- Cd2ZnS2Se (Imm2), (100) surface, 6.1 Å film: WC calculated band gap 2.06 eV
- CaMg2S3O12 (P6_3/m): r²SCAN mean electron mass 0.68 m_e
- ordered In0.5Ga0.5AlO3 (R3): PBE+D3(BJ) (remark: doubtful) hole mass (harmonic mean over directions) 2.034 m_e
- cubic GeTe(100) slab, 17.9 Å slab: GGA-PBEsol (remark: doubtful: the cells may differ in a second way, such as a distortion that only some of them made, so their differences needn't come from the stated change) surface energy 0.21 J/m2
- 2H-WTe2 (P63/mmc), sheet, 3 layers: rev-vdW-DF2 cleavage energy 0.38 J/m2
- chalcopyrite CuInSe2(110) slab (I-42d), 6.1 Å slab: LDA (remark: doubtful: it includes the strain energy of another functional's geometry) surface energy 0.54 J/m2
- Cd3S2Se(010) slab (Imm2), 12.6 Å slab: LDA electron affinity 4.88 eV
- Mg3ZnCd2S3Se3 (P31m): SevenNet-l3i5+D3(BJ) (machine-learned potential) energy of formation -1.01 eV/atom
- ZnS (P4_2/mnm), neutral hydrogen interstitial (H_i), S-rich environment, 32 atoms per supercell: revPBE (remark: doubtful: it includes the strain energy of another functional's geometry) defect formation energy 2.27 eV
- WSiC2(11-20) slab (P6_3mc), 6.2 Å slab: GGA-PBE surface energy 1.94 J/m2
- Pb2ZrTiO6 (Amm2), (010) surface, 4.0 Å film: HSEsol calculated smallest direct gap 2.511 eV
- NaPH6 (R-3m): GGA-PBE volume 8.8 Å³/atom
- Si2CGe (R3m): PBE+D3(BJ) density of states within about 0.2 eV of the Fermi level 0.181 states/eV per atom
- Sr2AgO4(001) slab (I4/mmm), 6.2 Å slab: LDA calculated band gap 0.00 eV
- Zr3NbC4 (R-3m), nitrogen at the carbon position (NC) (next to 6 Zr), 1 out of 16: GGA-PBEsol substitution energy -2.39 eV
- ordered HgSe0.5Te0.5(11-20) slab (P3m1), 4.4 Å slab: GGA-PBEsol electron affinity 3.68 eV
- Al, neutral monovacancy (VAl), simulation box of 27 atoms: PBE+D3(BJ) (remark: doubtful) density of states within about 0.4 eV of the Fermi level 0.372 states/eV per atom
- WN2 (P-6m2): PET-OMat-S (machine-learned potential) volume 9.7 Å³/atom; vs measured: WN2 (R-3m): volume 13.18 Å³/atom (diffraction)
- InTe, 2D form: r²SCAN mean in-plane Young's modulus of the sheet 45.12 N/m
- Nb6AsP5 (C2), neutral missing phosphorus atom (VP) (site 2 of 3), vs. pure elements, 36 atoms/cell: MACE-MPA-0 (machine-learned potential) defect formation energy 3.42 eV
- MgCd2ZnS4 (Cm), (010) surface, 8.0 Å film: PET-OMAD-S+D3(BJ) (machine-learned potential) surface energy 0.65 J/m2
- CuPt-ordered Ga2PAs (R3m): revPBE energy of formation -0.38 eV/atom
- ordered Zn8GaSe1.5S3Te4.5 (Cm), two solute atoms far from each other: GGA-PBEsol (remark: doubtful) interaction energy of the pair (negative for attraction) -0.494 eV
- rock-salt BaS (Fm-3m): TPSS calculated widest gap near the Fermi level 2.284 eV, calculated gap between filled and empty levels 2.284 eV; vs measured: band gap 4.0 eV